orthorhombic Al3B5N8 (Imm2) by PBE+D3(BJ) -> lattice parameter along the a axis 2.706 angstrom, b-axis lattice constant 26.85 angstrom, c-axis length 4.601 angstrom, calculated density 2.454 g/cm3, avg. NN distance rNN 1.567 angstrom, minimum first-shell distance around Al 1.656 angstrom
zinc-blende gallium phosphide (F-43m) by PBE+D3 (remark: without LO-TO splitting) -> highest Γ-point phonon frequency 351 cm^-1 [measured: highest zone-centre phonon 365 cm⁻¹ (zincblende, quoted experimental phonon frequency)]
trigonal Sn3Se2Te (P-3m1), -1.5% biaxial strain parallel to (0001) by DFT-PBEsol -> volume 27.3 Å³/atom
InAlSb2 (R3m), -2% uniaxial strain along [0001] by DFT-PBEsol -> calculated bandgap energy 0.28 eV
monoclinic Zr3GeO8 (P2/m), constrained to the Sn3GeO8 lattice by DFT-PBE -> Hill shear modulus 97.13 GPa, modulus of elasticity (Hill average) 255.1 GPa, isotropic Poisson ratio (VRH) 0.313, aggregate compressional wave velocity VP 8.033 km/s, polycrystalline shear wave velocity 4.188 km/s
InGa3P4 (R3m), +0.8% biaxial strain in the (11-20) plane by DFT-PBE -> hole eff. mass (directional harmonic avg.) 0.222 m0
TiS2 (Fm-3m) by PET-OMat-S (machine-learned potential) -> volume 17.7 Å³/atom [measured: TiS2 (C2/m): volume 39.12 Å³/atom (diffraction)]
tetragonal Na2Mn2PAs (P4mm), alternating spin-up and spin-down (100) planes by revPBE -> calculated bandgap energy 0.16 eV
quartz-type boron phosphate, +3% (0001) biaxial strain, out-of-plane dimension fixed by DFT-PBEsol -> calculated bandgap energy 6.77 eV
cubic lithium zinc nitride (P-43m) by DFT (LDA) -> volume 9.6 Å³/atom [measured: LiZnN (F-43m): volume 9.67 Å³/atom (diffraction)]
rhombohedral ordered Si0.5Sn0.5 (R3m), applied [1-100]–[11-20] shear of +1.8% by AM05 -> density of electronic states g(E) within roughly 0.2 eV on either side of the Fermi level 0.098 states/eV per atom
gamma-nickel by MEAM (force field) -> incompressibility 188 GPa [measured: bulk modulus 183 GPa (polycrystal, 293 K)]